Ag3NbSeTe3 (R3m), Cm order with 50% unlike pairs by HSE06 -> atomic volume 33 Å3/atom
ZrS<sub>2</sub> (P6<sub>3</sub>mc), -1% biaxial strain in the (0001) plane by r2SCAN+D3(BJ) -> atomic volume 23 Å3/atom
TiWAl6 (C2/m) by PBEsol -> atomic volume 15 Å3/atom
TiS (P-6m2) by r2SCAN -> atomic volume 15 Å3/atom [experiment: TiS (R-3m): volume 14.86 Å³/atom (diffraction)]
Ti<sub>3</sub>Pd<sub>2</sub>PtGe<sub>2</sub>Si (Amm2), +1% uniaxial strain along [001] by PET-OMat-S (machine-learned potential) -> atomic volume 16 Å3/atom
Pt<sub>5</sub>Cu<sub>3</sub> (Cmmm) by r2SCAN -> atomic volume 14 Å3/atom
In<sub>3</sub>GaTe<sub>3</sub>Se (Cm) by PET-OMAD-S (machine-learned potential) -> atomic volume 27 Å3/atom
C<sub>8</sub>H<sub>6</sub>I<sub>4</sub> (P-1), at 3 GPa by r2SCAN+D3(BJ) -> atomic volume 14 Å3/atom